{"formula": "HfV2S4Se2", "sg": "P-3m1", "xc": "vdW-DF", "atomic volume [Å³/atom]": 22.3}
{"formula": "Ag1 Mn1 O2", "sg": "C2/m, No. 12", "xc": "HISS", "remark": "not the ground state", "atomic volume [Å³/atom]": 12.6}
{"formula": "trigonal silver fulminate (AgNCO)", "sg": "R-3", "case": "at 12 GPa", "xc": "r2SCAN+D3(BJ)-ATM", "atomic volume [Å³/atom]": 12.3, "lab value": "AgNCO (R-3) at ambient pressure: volume 16.27 Å³/atom (diffraction)"}
{"formula": "Cs2 S3 Si1", "sg": "C2/m, No. 12", "xc": "r2SCAN+D4", "atomic volume [Å³/atom]": 33.1}
{"formula": "Bi2 Hf1 O6 Sr1", "sg": "R3, No. 146", "case": "at p = 4 GPa", "xc": "PBEsol", "atomic volume [Å³/atom]": 14.8}
{"formula": "CaMnCr4Se8", "sg": "F-43m", "case": "+0.5% uniaxial strain along [111]", "xc": "r2SCAN", "atomic volume [Å³/atom]": 23.0}
{"formula": "Mo3 N4 W1", "sg": "P6̄m2, No. 187", "xc": "HSE06", "atomic volume [Å³/atom]": 9.9}
{"formula": "Au2 Pd3 Zr1", "sg": "Cmmm, No. 65", "case": "(001) biaxial strain, ε = -1%", "xc": "r2SCAN", "atomic volume [Å³/atom]": 16.4}
{"formula": "Sn3Ge2Si3", "sg": "P3m1", "xc": "HISS", "atomic volume [Å³/atom]": 25.5}
{"formula": "Al1 As3 Ga2", "sg": "P3m1, No. 156", "case": "at p = 1 GPa", "xc": "PBEsol", "atomic volume [Å³/atom]": 22.5}
{"formula": "LiClF2", "sg": "R-3m", "xc": "PBEsol", "atomic volume [Å³/atom]": 13.5}
{"formula": "Ge1 O8 Sn1 Sr4", "sg": "C2/m, No. 12", "xc": "r2SCAN", "atomic volume [Å³/atom]": 13.8}
{"formula": "Ba1 Li4 Sb2", "sg": "R3̄m, No. 166", "xc": "r2SCAN", "atomic volume [Å³/atom]": 24.9}
{"formula": "Al1 Au1 Li1 Y1", "sg": "F4̄3m, No. 216", "xc": "LDA", "atomic volume [Å³/atom]": 17.6}
{"formula": "As1 Mo1 N1", "sg": "Cmc2₁, No. 36", "xc": "LDA", "atomic volume [Å³/atom]": 12.3}
{"formula": "Cl3 Cs2 F2 Zn1", "sg": "Amm2, No. 38", "xc": "r2SCAN+SOC", "atomic volume [Å³/atom]": 27.1}